Computed values

Crystal & Space group & Method & Result & experiment \\
\hline
InAsTe₃ & P2₁/m, no. 11 & r2SCAN+rVV10 & K0 32 GPa & - \\
Pd8SiTe2 & C2/m & r²SCAN & R(450 nm) 46 %; R(550 nm) 53 %; R(633 nm) 56 %; R(650 nm) 57 % & - \\
FeTa2O6 & P2 & r2SCAN+U & volume 11.7 Å³ per atom & FeTa2O6 (P42/mnm): volume 11.58 Å³/atom (diffraction) \\
Tb₂Fe₃Si₅ & P4/mnc, no. 128 & r²SCAN & mean Tb Bader volume 15.5 Å³; mean Fe Bader volume 12.7 Å³; mean Si Bader volume 15.4 Å³ & - \\
MoCrB₃ & Cmcm, no. 63 & r²SCAN & mean Mo Bader volume 11.3 Å³; mean Cr Bader volume 9.0 Å³; mean B Bader volume 7.7 Å³ & - \\
TaFe₄Ir & F4̄3m, no. 216 & r²SCAN & average Ta Bader charge 1.32 e; average Fe Bader charge -0.03 e; average Ir Bader charge -1.19 e & - \\
Ba₂Zn₃ & Cmce, no. 64 & r²SCAN & mean Ba Bader volume 30.7 Å³; mean Zn Bader volume 26.5 Å³ & - \\
NbFe4Au & F-43m & r²SCAN & ε2^inter(0.5 eV) 49; ε2^inter(0.75 eV) 69; ε2^inter(1 eV) 58; ε2^inter(1.25 eV) 39; ε2^inter(1.5 eV) 35; ε2^inter(2 eV) 24 & - \\
LiBaPuBr₆ & P3̄1c, no. 163 & r2SCAN+U & net magnetization 0.18 T & - \\
Mg₃₀ZnCoO₃₂ & P4/mmm, no. 123 & r2SCAN+U & net magnetization 0.059 T & - \\
K2TlMoF6 & P21/c & r2SCAN+U & mean K Bader volume 19.9 Å³; mean Tl Bader volume 29.9 Å³; mean Mo Bader volume 13.0 Å³; mean F Bader volume 16.6 Å³ & - \\
CsNaSnF₆ & Pbcn, no. 60 & r²SCAN & volume 17.2 Å³ per atom & volume 17.40 Å³/atom (diffraction) \\